Formula & Space group & Case & Method & Remark & Volume [Å³ per atom] & measured \\
\hline
SbS & P6_3/mmc & - & r²SCAN & - & 22.6 & - \\
C5H6IN3O2 & P2_12_12_1 & - & HSE06+D3(BJ) & - & 12.2 & volume 12.28 Å³/atom (173 K, diffraction) \\
GdH3 & P63/mmc & -2% biaxial strain in the (0001) plane & PET-OMat-S (machine-learned potential) & - & 9.7 & unstrained GdH3 (P-3c1): volume 10.13 Å³/atom (diffraction) \\
Mg3TaAu4 & P4/mmm & - & LDA & - & 16.7 & - \\
AuPbSb & F-43m & - & MS2 & - & 26.4 & - \\
In4NAsBi2 & P3m1 & - & GGA-PBEsol & - & 28.9 & - \\
Cd7BeS6Se2 & P3m1 & -1% biaxial strain in the (11-20) plane & HSE & - & 24.7 & - \\
CrCo3S4 & P-43m & +2% biaxial strain in the (001) plane & PET-OMat-S (machine-learned potential) & - & 17.6 & - \\
Fr3HF2 & P-3m1 & - & GGA-PBEsol & - & 29.5 & - \\
BaCoO2 & Cmme & -1.5% biaxial strain in the (010) plane & GGA-PBEsol & - & 13.9 & unstrained BaCoO2 (P3121): volume 16.62 Å³/atom (diffraction) \\
PtHgF6 & R-3 & +1.6% uniaxial strain along [0001] & r²SCAN & - & 14.1 & - \\
Ba2Sc2O5 & Pbam & at 2 GPa & r²SCAN & - & 15.4 & - \\
AgInS2 & P3m1 & - & LDA & - & 23.5 & AgInS2 (R-3m): volume 19.76 Å³/atom (diffraction) \\
NaNCO & Cmcm & at 8 GPa & HSE06+D3 & - & 11.7 & - \\
TiNbV2N4 & P4/mmm & -1% biaxial strain in the (110) plane & PET-MAD-S 1.6 (machine-learned potential) & - & 9.3 & - \\
SnZn2SeTe2 & P3m1 & - & PET-OMat-S (machine-learned potential) & - & 31.8 & - \\
CrTa4NbB6 & P2/m & - & OFR2 & - & 11.5 & - \\
InGa6P4Sb3 & Cm & +0.5% uniaxial strain along [010] & SevenNet-l3i5 (machine-learned potential) & - & 25.1 & - \\
CaZnPH & P6_3mc & - & GGA-PBEsol & - & 16.2 & - \\
MnAl3 & P4_2/mnm & +0.8% biaxial strain in the (001) plane & PET-OMat-S (machine-learned potential) & - & 16.3 & - \\
SnSe2 & P2_1/c & - & HSE06+D3 & - & 33.5 & SnSe2 (P-3m1): volume 25.74 Å³/atom (diffraction) \\
ScO2 & C2/m & -2.4% biaxial strain in the (001) plane & HSE & - & 10.2 & - \\
BaSrF2 & R-3m & - & LDA & - & 25.6 & - \\
KBa2O6Br & R-3 & - & WC & - & 15.0 & - \\
Sc2Ti2Ir3 & R-3m & +3% uniaxial strain along [1-100] & PET-MAD-S 1.6 (machine-learned potential) & - & 17.7 & - \\
Sc5Hf3O8 & R-3m & - & GGA-PBEsol & - & 11.0 & - \\
MnAl6Sn2 & P-62m & - & HSE & doubtful & 18.9 & - \\
K3Ba6SbAs2O3 & C2/m & - & MACE-MPA-0 (machine-learned potential) & - & 30.2 & - \\
Au2CuSn & Fm-3m & at 2 GPa & GGA-PBEsol & - & 17.0 & - \\
Cu2HgSiS2Se2 & Fmm2 & - & LDA & - & 19.8 & - \\
EuHCl & P4/nmm & - & GGA-PBEsol & - & 17.3 & - \\
PtS2O8 & C2/m & - & r2SCAN+rVV10 & - & 12.6 & - \\